CuCo$_2$O$_4$ [#8] | r²SCAN+U | maximum local spin magnetic moment μ$_{spin}$ within a sphere 2.44 μ_B
Ba2CaCu2HgO6 [P4/mmm] | r²SCAN+U | maximum local spin magnetic moment μ$_{spin}$ within a sphere 0.55 μ_B
LaMnN3 [P-1] | DFT-r2SCAN | maximum local spin magnetic moment μ$_{spin}$ within a sphere 2.51 μ_B
CrTi$_4$Se$_8$ [#12] | DFT-r2SCAN | maximum local spin magnetic moment μ$_{spin}$ within a sphere 3.31 μ_B
SrFeNiAs2 [I-4m2] | DFT-r2SCAN | maximum local spin magnetic moment μ$_{spin}$ within a sphere 2.67 μ_B
CoSe [#59] | r²SCAN+rVV10 | maximum local spin magnetic moment μ$_{spin}$ within a sphere 1.82 μ_B
inverse trirutile Cr$_2$TeO$_6$ | r²SCAN+U | maximum local spin magnetic moment μ$_{spin}$ within a sphere 2.40 μ_B | E(best non-AM order) − E(best AM order) -7.8 meV per magnetic atom [expt.: ordered moment = 2.45 μB (for Cr, 4.2 K)]
La4CoAg3 [P4/mmm] | DFT-r2SCAN | maximum local spin magnetic moment μ$_{spin}$ within a sphere 1.62 μ_B
PbMn$_3$(CO$_3$)$_4$ [#155] | r²SCAN+U | maximum local spin magnetic moment μ$_{spin}$ within a sphere 4.25 μ_B
TlMn3S5 [P-1] | DFT-r2SCAN | maximum local spin magnetic moment μ$_{spin}$ within a sphere 3.65 μ_B
Ti$_2$Co$_2$Pt [#127] | DFT-r2SCAN | maximum local spin magnetic moment μ$_{spin}$ within a sphere 1.07 μ_B | average spin splitting within 1 eV below the valence band maximum 0.050 eV | average spin splitting in the lowest 1 eV of unoccupied states 0.066 eV | maximum spin polarisation of the current 51 % | E(best non-AM order) − E(best AM order) 8.2 meV per magnetic atom
O1-CoO$_2$ | r²SCAN+U+rVV10 | maximum local spin magnetic moment μ$_{spin}$ within a sphere 1.04 μ_B
BaMg$_2$CoGa [#123] | DFT-r2SCAN | maximum local spin magnetic moment μ$_{spin}$ within a sphere 1.18 μ_B
Ti$_2$PdCu [#47] | DFT-r2SCAN | maximum local spin magnetic moment μ$_{spin}$ within a sphere 0.66 μ_B
NiSbF$_5$ [#2] | r²SCAN+U | maximum local spin magnetic moment μ$_{spin}$ within a sphere 1.74 μ_B
Ti$_4$Nb$_3$Sn [#123] | DFT-r2SCAN | maximum local spin magnetic moment μ$_{spin}$ within a sphere 0.81 μ_B
Ti4CoSn [P4/mcc] | DFT-r2SCAN | maximum local spin magnetic moment μ$_{spin}$ within a sphere 0.38 μ_B | average spin splitting within 1 eV below the valence band maximum 0.047 eV | average spin splitting in the lowest 1 eV of unoccupied states 0.041 eV | E(best non-AM order) − E(best AM order) 0.2 meV per magnetic atom
YbFe$_5$P$_3$ [#62] | DFT-r2SCAN | maximum local spin magnetic moment μ$_{spin}$ within a sphere 2.94 μ_B | average spin splitting within 1 eV below the valence band maximum 0.006 eV | average spin splitting in the lowest 1 eV of unoccupied states 0.016 eV | E(best non-AM order) − E(best AM order) 13 meV per magnetic atom
ZnMn3O6 [P21/c] | r²SCAN+U | maximum local spin magnetic moment μ$_{spin}$ within a sphere 3.35 μ_B | E(best non-AM order) − E(best AM order) -13 meV per magnetic atom
CrPS$_4$ [#12] | r²SCAN+rVV10 | maximum local spin magnetic moment μ$_{spin}$ within a sphere 2.72 μ_B [expt.: ordered moment = 2.8 μB (for Cr, 3 K, neutron powder diffraction)]
Ti6InGa [Pm-3] | DFT-r2SCAN | maximum local spin magnetic moment μ$_{spin}$ within a sphere 0.62 μ_B
SrRuO4F [C2/m] | DFT-r2SCAN | maximum local spin magnetic moment μ$_{spin}$ within a sphere 0.36 μ_B
Lu$_2$CoGa$_3$ [#164] | DFT-r2SCAN | maximum local spin magnetic moment μ$_{spin}$ within a sphere 1.63 μ_B | E(best non-AM order) − E(best AM order) -171 meV per magnetic atom
LiRuCl$_2$F$_4$ [#113] | r²SCAN+rVV10 | maximum local spin magnetic moment μ$_{spin}$ within a sphere 1.47 μ_B | E(best non-AM order) − E(best AM order) -39 meV per magnetic atom
Ti$_5$GaSi$_2$ [#140] | DFT-r2SCAN | maximum local spin magnetic moment μ$_{spin}$ within a sphere 0.54 μ_B | E(best non-AM order) − E(best AM order) -12 meV per magnetic atom
CeTiV$_2$O$_6$ [#1] | r²SCAN+U | maximum local spin magnetic moment μ$_{spin}$ within a sphere 2.08 μ_B
Cs2AcNp3O12 [C2/m] | r²SCAN+U | maximum local spin magnetic moment μ$_{spin}$ within a sphere 0.92 μ_B | average spin splitting within 1 eV below the valence band maximum 0.013 eV | average spin splitting in the lowest 1 eV of unoccupied states 0.013 eV
Pu$_2$Ir$_3$Si [#166] | DFT-r2SCAN | maximum local spin magnetic moment μ$_{spin}$ within a sphere 4.40 μ_B
Sc2ZrFe4Si4 [Immm] | DFT-r2SCAN | maximum local spin magnetic moment μ$_{spin}$ within a sphere 2.34 μ_B | E(best non-AM order) − E(best AM order) -95 meV per magnetic atom
KCuHfF$_7$ [#63] | r²SCAN+U | maximum local spin magnetic moment μ$_{spin}$ within a sphere 0.80 μ_B | E(best non-AM order) − E(best AM order) -22 meV per magnetic atom
Ba$_5$AlIr$_2$O$_{11}$ [#62] | DFT-r2SCAN | maximum local spin magnetic moment μ$_{spin}$ within a sphere 0.38 μ_B | E(best non-AM order) − E(best AM order) -12 meV per magnetic atom
Ag2Pd2RhO6 [C2/m] | DFT-r2SCAN | maximum local spin magnetic moment μ$_{spin}$ within a sphere 0.22 μ_B